First-principles data

In the lab, Mo (Im-3m) at ambient pressure shows a volume of 15.59 Å³/atom (diffraction). With PET-MAD-S 1.6 (machine-learned potential), we obtain for bcc molybdenum (external pressure of 5 GPa) a volume per atom of 15 Å3/atom.
Measurements on ZnTe (F-43m) find a volume of 28.22 Å³/atom (diffraction). Calculations on ZnTe (zinc telluride) (R3m) with PET-OMAD-S (machine-learned potential) yield a volume per atom of 28 Å3/atom.
Calculations on HfCl2 (hafnium dichloride) (Fm-3m) with MACE-MPA-0 (machine-learned potential) yield a volume per atom of 20 Å3/atom.
In the lab, LuPO4 (I41/amd) shows a volume of 11.45 Å³/atom (diffraction). Calculations on zircon-type lutetium phosphate with PET-OMAD-S (machine-learned potential) yield a volume per atom of 12 Å3/atom.
Calculations on ordered In0.5Ga0.5N (R3m) (+0.5% [0001] uniaxial strain) with GGA-PBEsol yield a volume per atom of 13 Å3/atom.
Experimentally, BaF2 (Fm-3m) at ambient pressure has a volume of 19.86 Å³/atom (diffraction). Calculations on fluorite-type barium fluoride (external pressure of 5 GPa) with GGA-PBE yield a volume per atom of 19 Å3/atom.
Calculations on TiAl3 (titanium trialuminide) (P4/mmm) with DFT-LDA yield a volume per atom of 16 Å3/atom.
In experiments on Ti3Sb (Pm-3n), the volume is 17.76 Å³/atom (diffraction). Calculations on A15 Ti3Sb with GGA-PBEsol yield a volume per atom of 17 Å3/atom.
As measured, AlAs (F-43m) has a volume of 22.67 Å³/atom (diffraction). With PET-OMAD-S (machine-learned potential), we obtain for B3 aluminum arsenide a volume per atom of 23 Å3/atom.
Calculations on Al4P3As (R3m) with GFN1-xTB (tight binding) yield a volume per atom of 21 Å3/atom.
Experimentally, Tc (P63/mmc) has a volume of 14.30 Å³/atom (diffraction). With LAK, we obtain for hcp technetium (P6_3/mmc) a volume per atom of 15 Å3/atom.
Experimentally, InSb (F-43m) at ambient pressure has a volume of 33.98 Å³/atom (diffraction). Calculations on zinc-blende InSb (F-43m) (at 2 GPa) with r²SCAN+D3(BJ) yield a volume per atom of 33 Å3/atom.
With GGA-PBEsol, we obtain for the gallium aluminum nitride Ga2AlN3 (I-4m2) a volume per atom of 11 Å3/atom.
Measurements on unstrained La2O3 (Ia-3) find a volume of 18.62 Å³/atom (diffraction). With GGA-PBEsol, we obtain for hexagonal lanthana (-1% [11-20] uniaxial strain) a volume per atom of 16 Å3/atom.
In experiments on NaHg2 (P6/mmm), the volume is 23.58 Å³/atom (diffraction). Calculations on NaHg2 (Fd-3m) with PET-OMAD-S (machine-learned potential) yield a volume per atom of 25 Å3/atom.
In experiments on AuIn2 (Fm-3m), the volume is 22.91 Å³/atom (diffraction). Calculations on AuIn2 intermetallic (Fm-3m) with GGA-PBE yield a volume per atom of 25 Å3/atom.
Calculations on MgGeN2 (R-3m) with GGA-PBEsol yield a volume per atom of 9 Å3/atom.
When Ta3Au (Pm-3n) is measured, the volume is 17.78 Å³/atom (diffraction). Calculations on A15 Ta3Au with r²SCAN+SOC yield a volume per atom of 18 Å3/atom.
When PbSe (Fm-3m) is measured, the volume is 28.71 Å³/atom (diffraction). Calculations on rock-salt PbSe (Fm-3m) with GGA-PBEsol yield a volume per atom of 28 Å3/atom.
Experiment gives Mg3Sb2 (P-3m1) at ambient pressure a volume of 26.18 Å³/atom (diffraction). With DFT-LDA, we obtain for α-magnesium antimonide (external pressure of 1 GPa) a volume per atom of 24 Å3/atom.
Calculations on NbMo intermetallic (Pm-3m) with GGA-PBEsol yield a volume per atom of 16 Å3/atom.
In the lab, RbO3Cl (R3m) shows a volume of 17.51 Å³/atom (diffraction). Calculations on RbO3Cl (R3m) with WC yield a volume per atom of 17 Å3/atom.
Experiment gives unstrained SiC (F-43m) a volume of 10.35 Å³/atom (diffraction). With DFT-LDA, we obtain for 3C-SiC (F-43m) (-1% uniaxial strain along [110]) a volume per atom of 10 Å3/atom.
In the lab, RuGa (Pm-3m) at ambient pressure shows a volume of 13.64 Å³/atom (diffraction). With GGA-PBE, we obtain for CsCl-type RuGa (external pressure of 4.5 GPa) a volume per atom of 14 Å3/atom.